At the PET-OMat-S+D3(BJ) (machine-learned potential) level, ZrSiC2 [P3m1] (P = 6 GPa) shows a mean atomic volume of 12.7 Å^3/atom.
As measured, SbNbO4 (Pna21) has a volume of 13.47 Å³/atom (diffraction). According to DFT (PBEsol), SbNbO4 [Pnna] has a mean atomic volume of 13.8 Å^3/atom.